Bi3SbS4Te2 (Cm)
functional: PET-OMAD-S+D3(BJ) (machine-learned potential)
remark: doubtful: the cell and its end members may not have kept one structure
excess enthalpy over a mechanical mixture of R3m Bi2S2Te and R3m Sb2S2Te: -6.215 meV/atom

CuRh2Al4 (Cmmm)
functional: DFT-r2SCAN
calculated density: 6.184 g/cm³
average nearest-neighbor distance: 2.535 Å
lattice parameter a: 5.905 Å
lattice parameter b: 8.277 Å
c lattice constant: 4.146 Å
avg. NN distance at the Cu site (12 neighbors): 2.672 Å

zinc silicon nitride (R-3m), at p = 8 GPa
functional: DFT-PBEsol
remark: doubtful
phonon thermal conductivity along the c-axis at 300 K: 8.536 W/m-K

GeSi5C6 (P3m1)
functional: PET-OMat-S (machine-learned potential)
V/N: 10.8 A^3/atom

MgCaO2 (Pmmn)
functional: DFT-HSE06
calculated band gap: 5.91 eV

Zr3TaC4 (Cmmm)
functional: DFT-r2SCAN
room-temperature resistivity: 16.6 μΩ cm

CsSiSe3 (P-1)
functional: DSH
calculated band gap: 3.09 eV

rhombohedral tungsten disulfide, strained +1.5% in shear between [1-100] and [11-20]
functional: rev-vdW-DF2
lowest q = 0 optical phonon frequency ν_opt (minus sign if imaginary): 289.7 1/cm
average κ_L at 300 K: 122.2 W/m-K
lattice thermal conductivity perpendicular to the c axis at 300 K: 181.8 W/m-K
Tr(κ_L)/3 at 300 K with zero isotopic mass variance: 166.3 W/m-K
measured: unstrained WS2 (P63/mmc): thermal conductivity 53 W/(m K) (bilayer), thermal conductivity 124 W/(m K) (in the basal plane, 295 K)

Zn4SSeTe2 (P-42m)
functional: DFT-PBEsol
formation energy from the elements: -0.53 eV per atom

BeSnGe2P4 (I-4)
functional: MS0
formation energy from the elements: 0.05 eV per atom

magnesium germanium nitride (R-3m), +1% strain applied along the [11-20] axis
functional: PET-OMAD-S (machine-learned potential)
average κ_L at 300 K: 18.75 W/m-K
lattice thermal conductivity perpendicular to the c axis at 300 K: 20.54 W/m-K
phonon thermal conductivity along the c-axis at 300 K: 15.16 W/m-K
Tr(κ_L)/3 at 300 K with zero isotopic mass variance: 19.79 W/m-K

CuV2O4 (Fd-3m)
functional: DFT-r2SCAN
remark: not the ground state
magnetic moment: 0.43 Bohr magnetons per atom

GaAl4As3Sb2 (R3m)
functional: PET-OMat-S (machine-learned potential)
isotropic shear modulus μ (Hill approximation): 33.59 GPa
isotropic Young's modulus in the Voigt–Reuss–Hill (VRH) scheme: 84.29 GPa
C11: 106.8 GPa
C12: 33.96 GPa
C13: 29.17 GPa
C33: 117.2 GPa

MnSiAl (P4_2/mmc)
functional: DFT-r2SCAN
remark: doubtful
isotropic shear modulus μ (Hill approximation): 82.35 GPa
isotropic Young's modulus in the Voigt–Reuss–Hill (VRH) scheme: 200.0 GPa
C11: 263.9 GPa
C12: -15.36 GPa
C13: 55.19 GPa
C33: 373.3 GPa

Fr2KYCl6 (Fm-3m)
functional: r2SCAN+SOC
formation energy from the elements: -2.47 eV per atom

ScInGaN3 (P3m1)
functional: DFT-r2SCAN
average electron effective mass: 0.41 mₑ

Ta2Ni (I4/mmm)
functional: PBEsol+DMFT
calculated band gap: 0.00 eV
measured: Ta2Ni (C16, I4/mcm): band gap 0 eV (a metal, no gap)

Sr2Au (P-3m1)
functional: SevenNet-l3i5 (machine-learned potential)
highest phonon frequency at q = 0 for the cell used in the calculation: 113.1 1/cm

IrPt2Cu (Pmmm)
functional: DFT-HSE06
formation energy from the elements: -0.01 eV per atom

Ti3Ga (Pm-3m)
functional: DFT-HSE06
V/N: 16.1 A^3/atom
measured: Ti3Ga (P63/mmc): volume 16.54 Å³/atom (diffraction)

BeZnSeTe (R3m), +3% uniaxial strain along [1-100]
functional: MACE-MPA-0 (machine-learned potential)
V/N: 23.6 A^3/atom

MgCdHgTe3 (P3m1)
functional: DFT-PBEsol
formation energy from the elements: -0.44 eV per atom

Hf2SnS2Se4 (P3m1)
functional: optB88-vdW
calculated band gap: 0.47 eV

Pb2CdS2Se (P-3m1), at p = 1 GPa
functional: DFT-r2SCAN
lowest q = 0 optical phonon frequency ν_opt (minus sign if imaginary): 49.31 1/cm

Mg2Cd (C2/c)
functional: DFT-HSE06
calculated band gap: 0.00 eV

Zr2VAl3 (R-3m), -1.2% strain applied along the [0001] axis
functional: DFT-PBEsol
remark: without LO-TO splitting
highest-frequency Γ mode without LO–TO splitting: 466 1/cm

C2N2 (Pbca), at 1 GPa
functional: HSE06+D3
longest C bond length in the first coordination shell: 1.152 Å
volume strain ε_V: -10.40 %

CaY2Pt2Au (I4mm)
functional: DFT-r2SCAN
lattice parameter a: 4.962 Å
c lattice constant: 21.33 Å
calculated density: 10.18 g/cm³
average nearest-neighbor distance: 2.978 Å

CaMgZnAl (F-43m), at 6 GPa
functional: WC
electronic density of states near the Fermi level (within about 0.2 eV): 0.287 states/eV per atom
avg. Fermi velocity v_F: 9.342 10⁵ m/s

ZnHgTi2O6 (R3)
functional: HSEsol
calculated lowest direct band-gap energy E_dir: 3.977 eV

FeNbF6 (Fm-3m), under biaxial strain of -1% in the (001) plane
functional: DFT-PBEsol
electronic density of states near the Fermi level (within about 0.2 eV): 0.580 states/eV per atom
spin polarization ratio near the Fermi energy: -100 %
maximum spin magnetic moment on a single atom: 3.440 Bohr magnetons
E_strain: 2.121 meV/atom
mean in-plane stress σ_∥ (positive = tensile): -2.264 GPa

Na2SnGeCl6 (R3), -1% strain applied along the [1-100] axis
functional: DFT-PBEsol
remark: without LO-TO splitting
highest-frequency Γ mode without LO–TO splitting: 267 1/cm